Simulation summary

When Mg5S4Se (R3m) is calculated with DFT-PBE (remark: without LO-TO splitting), the maximum zone-center phonon frequency (no LO-TO splitting) is 395 cm-1.

We ran DFT-PBE on ZrRuSi₂ (P4/mmm, No. 123) (remark: without LO-TO splitting) and found that its maximum zone-center phonon frequency (no LO-TO splitting) is 364 cm-1.

We ran DFT-PBEsol on RuO2 (P42/mnm) (+1% uniaxial strain along [001]) (remark: without LO-TO splitting) and found that its maximum zone-center phonon frequency (no LO-TO splitting) is 718 cm-1. Experiment gives unstrained RuO2 (rutile, P42/mnm) a highest zone-centre phonon of 715 cm⁻¹ (B2g, highest of Raman-active modes only, Raman scattering).

We ran MACE-MPA-0+D3(BJ) (machine-learned potential) on ZnMgBr₂I₂ (Pmm2, No. 25) (remark: without LO-TO splitting) and found that its maximum zone-center phonon frequency (no LO-TO splitting) is 304 cm-1.

When cubic antiperovskite Ni₃ZnN (on the lattice of Mn3ZnN) is calculated with PET-OMat-S (machine-learned potential) (remark: without LO-TO splitting), the maximum zone-center phonon frequency (no LO-TO splitting) is 547 cm-1.

We ran MACE-MPA-0 (machine-learned potential) on a 2D form of ordered AlSe₀.₅S₀.₅ (remark: without LO-TO splitting) and found that its maximum zone-center phonon frequency (no LO-TO splitting) is 423 cm-1.

We ran DFT-PBE on α-lithium oxide (+3.6% biaxial strain in the (001) plane) (remark: without LO-TO splitting) and found that its maximum zone-center phonon frequency (no LO-TO splitting) is 533 cm-1. In experiments on unstrained Li2O (antifluorite, Fm-3m), the highest zone-centre phonon is 520 cm⁻¹ (powder, Raman spectroscopy).

We ran DFT-PBE on a 2D form of indium monotelluride (+2% biaxial strain in its plane) (remark: without LO-TO splitting) and found that its maximum zone-center phonon frequency (no LO-TO splitting) is 189 cm-1.